formula & space group & method & volume per atom [Å3/atom] & observed \\
\hline
NbVP2 & Imm2, No. 44 & PET-MAD-S 1.6 (machine-learned potential) & 15 & - \\
cementite-type Pd3P & - & PBEsol & 14 & volume 14.35 Å³/atom (diffraction) \\
In3GaP4 & Amm2 & PBEsol & 24 & - \\
AlSb & F-43m & r2SCAN & 30 & volume 28.86 Å³/atom (diffraction) \\